ferroelectric CsH2O4P by r2SCAN => volume 14.7 Å³ per atom; vs measured: volume 14.64 Å³/atom (diffraction)
I2Sr2Te (space group P-3m1, trigonal) by HSE06 => theoretical band gap 3.51 eV
AlMoF6 (space group Fm-3m) by PBE => magnetic moment 0.00 μB per atom
AgLiSrTe2 (space group P3m1, trigonal) by r2SCAN+rVV10, with polar phonons by Feynman's polaron => mass of the electrons' large polaron 0.206 mₑ, mass of the holes' large polaron 0.543 mₑ
IrZr (space group Pnma, orthorhombic) by r2SCAN => theoretical band gap 0.00 eV
Hf3Lu4O12 (space group P-1, triclinic) by HSE06 => formation energy -3.68 eV per atom
FO4PV (space group C2/c, monoclinic) by r2SCAN+U fit to orders, mean field => mean-field Curie temperature by the fit to orders 13 K
CuGdS2 (space group P21/c, monoclinic) by PBE => volume 19.2 Å³ per atom; vs measured: volume 18.79 Å³/atom (diffraction)